{"compound": "Cs2NaLiSe2", "space_group": "P-4m2", "method": "PBEsol", "static dielectric constant": 10.6}
{"compound": "Ba3Al2MoO9", "space_group": "P-3m1", "method": "PBEsol", "static dielectric constant": 34.1}
{"compound": "InBiTa2O8", "space_group": "P-1", "method": "PBEsol", "static dielectric constant": 38.5}
{"compound": "K2SnSeTe", "space_group": "P2_1/m", "method": "PBEsol", "remark": "doubtful", "static dielectric constant": 13.6}
{"compound": "ordered BeS0.8Te0.2", "space_group": "I-4m2", "method": "LDA", "static dielectric constant": 7.7}
{"compound": "HfTiSnO6", "space_group": "P312", "system": "at 1.5 GPa", "method": "r2SCAN", "static dielectric constant": 30.4}
{"compound": "CaBrF", "space_group": "F-43m", "method": "r2SCAN", "static dielectric constant": 33.1}
{"compound": "CuBS2", "space_group": "I-42d", "system": "+1% [110] uniaxial strain, lateral dimensions fixed", "method": "PBEsol", "static dielectric constant": 9.8}
{"compound": "ZnSc2SnN4", "space_group": "I-4", "method": "PBEsol", "static dielectric constant": 12.4}
{"compound": "Fr2CaH4", "space_group": "I4/mmm", "method": "PBEsol", "static dielectric constant": 9.5}
{"compound": "NaCuC2", "space_group": "P4/mmm", "system": "under biaxial strain of -1% in the (110) plane", "method": "r²SCAN+D4", "remark": "doubtful", "static dielectric constant": 6.6}
{"compound": "ordered Mg0.25Zn0.5Cd0.25S0.5Se0.5", "space_group": "Pm", "method": "PBEsol", "static dielectric constant": 9.2}
{"compound": "MgSeO", "space_group": "P2_13", "method": "PBEsol", "static dielectric constant": 13.4}
{"compound": "Y2LuAlO6", "space_group": "R-3", "system": "under biaxial strain of +1% in the (10-10) plane", "method": "PBEsol", "static dielectric constant": 18.1}
{"compound": "MgSc2SiN4", "space_group": "I-42m", "method": "r²SCAN+D3(BJ)", "static dielectric constant": 10.8}
{"compound": "K2TeO4", "space_group": "I-42m", "method": "r2SCAN", "static dielectric constant": 4.0}
{"compound": "Zn6TiO8", "space_group": "Fm-3m", "method": "PBEsol", "static dielectric constant": 28.5}
{"compound": "ordered Ba0.25Sr0.5Ca0.25Se", "space_group": "Cmmm", "system": "under biaxial strain of +1.5% in the (010) plane", "method": "r2SCAN", "static dielectric constant": 11.9}
{"compound": "calcium titanate-type MgAl2O4", "method": "r²SCAN+D4", "static dielectric constant": 13.7, "lab value": "MgAl2O4 (spinel, Fd-3m): static permittivity 8.25 (0.03 K, coplanar waveguide resonator frequencies)"}
{"compound": "CaLaAsS", "space_group": "R3m", "method": "PBEsol", "remark": "doubtful", "static dielectric constant": 23.4}
{"compound": "Na3Ag2AuF6", "space_group": "C2/m", "system": "under biaxial strain of +0.8% in the (001) plane", "method": "r2SCAN", "static dielectric constant": 5.3}
{"compound": "MgCd2S3", "space_group": "Cmc2_1", "method": "PBEsol", "static dielectric constant": 8.4}
{"compound": "KSnSeS2", "space_group": "P1", "method": "PBEsol", "static dielectric constant": 12.6}
{"compound": "ordered AlP0.4As0.6", "space_group": "I-4m2", "system": "under biaxial strain of +1% in the (110) plane", "method": "PBEsol", "static dielectric constant": 11.2}